DFT results

When a substitutional zirconium impurity at the strontium site in strontium tungstate (C2/c) (1 in 4) is calculated with RS-DDH (remark: doubtful: the moment doesn't fit the electron count, so bands are partly filled on this k-mesh), the computed widest DOS gap near the Fermi level E_F is 3.084 eV, the computed energy separation between the highest filled and lowest empty states is 0.000 eV, the total spin magnetic moment of the cell is 1 μ_B and the largest on-site spin moment is 0.725 μ_B.
We ran DD-r²SCANH on a substitutional silicon impurity at the tin site in Sr₃Sn₂O₇ (Cmcm) (25% Si) and found that its computed widest DOS gap near the Fermi level E_F is 5.502 eV and its computed energy separation between the highest filled and lowest empty states is 5.502 eV.
When a substitutional niobium impurity at the aluminum site in WAlO₄ (C2/m) (1 in 8) is calculated with MS-B86bl (remark: doubtful: the cells may differ in a second way, such as a distortion that only some of them made, so their differences needn't come from the stated change), the computed widest DOS gap near the Fermi level E_F is 1.052 eV and the computed energy separation between the highest filled and lowest empty states is 0.000 eV.
When a substitutional zirconium impurity at the titanium site (site 1 of 2) in hexagonal barium titanate (1 in 6) is calculated with DD-PBE0, the computed widest DOS gap near the Fermi level E_F is 3.554 eV and the computed energy separation between the highest filled and lowest empty states is 3.554 eV. In the lab, undoped BaTiO3 (tetragonal, P4mm) shows a band gap of 3.2 eV.
We ran HSE on neutral molybdenum on the tellurium site (next to 1 Mo and 2 W) in a sheet of W₂MoS₄Te₂ (27-atom cell) and found that its computed widest DOS gap near the Fermi level E_F is 1.404 eV, its computed energy separation between the highest filled and lowest empty states is 1.404 eV, its total spin magnetic moment of the cell is 2 μ_B and its largest on-site spin moment is 1.987 μ_B.
We ran MS1 on a substitutional molybdenum impurity at the vanadium site in kagome-staircase nickel orthovanadate (1 in 4) and found that its computed widest DOS gap near the Fermi level E_F is 1.314 eV and its computed energy separation between the highest filled and lowest empty states is 0.000 eV. As measured, undoped Ni3V2O8 (Kagome staircase, commensurate antiferromagnetic state, Cmce) has a band gap of 2.35 eV (single crystal, 1.6 K, optical absorption).
We ran HSE on a neutral antimony vacancy in Na₂AgSbCl₆ (R3) (40-atom cell) and found that its computed widest DOS gap near the Fermi level E_F is 2.952 eV and its computed energy separation between the highest filled and lowest empty states is 0.000 eV.
We ran HISS on wurtzite-stannite Cu₂HgSiS₄ and found that its computed widest DOS gap near the Fermi level E_F is 2.284 eV and its computed energy separation between the highest filled and lowest empty states is 2.284 eV.
When Cs2AgCl7 (C2/m) is calculated with HSEsol (remark: doubtful), the computed widest DOS gap near the Fermi level E_F is 1.724 eV.
When a substitutional boron impurity at the gallium site (site 4 of 5) in Ga₅Al₃N₈ (R3m) (20% B) is calculated with DFT-LDA, the computed widest DOS gap near the Fermi level E_F is 2.264 eV and the computed energy separation between the highest filled and lowest empty states is 2.264 eV.
When MgCd₃Hg₄Te₈ (Pm) is calculated with HSE, the computed widest DOS gap near the Fermi level E_F is 0.837 eV and the computed energy separation between the highest filled and lowest empty states is 0.837 eV.
When Nd2Sn2O7 (Fd-3m) is calculated with HSE, the computed widest DOS gap near the Fermi level E_F is 4.485 eV, the computed energy separation between the highest filled and lowest empty states is 4.485 eV and the largest on-site spin moment is 2.883 μ_B. As measured, Nd2Sn2O7 (Fd-3m) has a band gap of 3.5 eV (pyrochlore) and an ordered moment of 1.708 μB (pyrochlore, powder, for Nd, 0.06 K, quoted from earlier experiment).